C12H8Cu3N14O6 (P-1): calculated and measured properties

Volume: calculated: r2SCAN+rVV10 11.09 Å³/atom | expt.: 11.77 Å³/atom (293 K, diffraction)